{"formula": "alpha-nickel molybdate", "xc": "hybrid DFT (HSE06)", "computed largest spacing between adjacent energy levels near the Fermi level [eV]": 3.996, "computed energy gap between occupied and unoccupied states [eV]": 3.996, "maximum site-projected spin moment [μ_B]": 1.717, "experiment": "band gap 2.2 eV, ordered moment 1.62 μB (for Ni, 1.5 K, neutron powder diffraction)"}
{"formula": "rhombohedral yttrium scandate (YScO3)", "sg": "#148", "case": "neutral F_i defect, 40-atom cell", "xc": "DFT (r2SCAN)", "computed largest spacing between adjacent energy levels near the Fermi level [eV]": 3.344, "computed energy gap between occupied and unoccupied states [eV]": 1.481, "experiment": "YScO3 (amorphous): band gap 6.0 eV (film)"}
{"formula": "rhombohedral K5CuSb2", "sg": "#166", "xc": "hybrid DFT (HSE06)", "computed largest spacing between adjacent energy levels near the Fermi level [eV]": 1.473, "computed energy gap between occupied and unoccupied states [eV]": 1.473}
{"formula": "tetragonal Cs2SeF2Cl4", "sg": "#139", "xc": "DFT (LDA)", "computed largest spacing between adjacent energy levels near the Fermi level [eV]": 2.701, "computed energy gap between occupied and unoccupied states [eV]": 2.701}
{"formula": "Sr3MnN3", "sg": "Cmcm", "xc": "hybrid DFT (HSE06)", "computed largest spacing between adjacent energy levels near the Fermi level [eV]": 1.389, "computed energy gap between occupied and unoccupied states [eV]": 1.389, "maximum site-projected spin moment [μ_B]": 1.883}
{"formula": "enargite-type copper selenophosphate", "case": "Te_P defect, 1 in 4", "xc": "OFR2", "computed largest spacing between adjacent energy levels near the Fermi level [eV]": 0.230, "computed energy gap between occupied and unoccupied states [eV]": 0.000, "experiment": "undoped Cu3PSe4 (Pmn21): band gap 1.4 eV (powder, 295 K, diffuse reflectance)"}
{"formula": "K2TlFeO4", "sg": "I-4", "case": "Ni substituting for Fe, 1 in 4", "xc": "r2SCAN50", "remark": "not the ground state", "computed largest spacing between adjacent energy levels near the Fermi level [eV]": 5.490, "computed energy gap between occupied and unoccupied states [eV]": 5.490, "M_tot per cell [μ_B]": 18, "maximum site-projected spin moment [μ_B]": 4.307}
{"formula": "In5AlPSb5", "sg": "P1", "xc": "HSE12", "computed largest spacing between adjacent energy levels near the Fermi level [eV]": 0.712, "computed energy gap between occupied and unoccupied states [eV]": 0.712}
{"formula": "tetragonal KInTe2", "sg": "#140", "case": "neutral V_K defect, 32-atom cell", "xc": "HSE12", "computed largest spacing between adjacent energy levels near the Fermi level [eV]": 1.755, "maximum site-projected spin moment [μ_B]": 0.051}
{"formula": "rhombohedral In3GaAl2N6", "sg": "#146", "xc": "DFT (r2SCAN)", "computed largest spacing between adjacent energy levels near the Fermi level [eV]": 1.179, "computed energy gap between occupied and unoccupied states [eV]": 1.179}
{"formula": "tetragonal ordered InP0.75As0.25", "sg": "#115", "case": "neutral V_In defect (next to 4 P), 32-atom cell", "xc": "hybrid DFT (HSE06)", "remark": "doubtful: the moment doesn't fit the electron count, so bands are partly filled on this k-mesh", "computed largest spacing between adjacent energy levels near the Fermi level [eV]": 0.606, "computed energy gap between occupied and unoccupied states [eV]": 0.000, "M_tot per cell [μ_B]": 0.750, "maximum site-projected spin moment [μ_B]": 0.123}
{"formula": "monoclinic Cd4HgZn2S7", "sg": "#8", "xc": "DFT-PBEsol", "computed largest spacing between adjacent energy levels near the Fermi level [eV]": 0.909, "computed energy gap between occupied and unoccupied states [eV]": 0.909}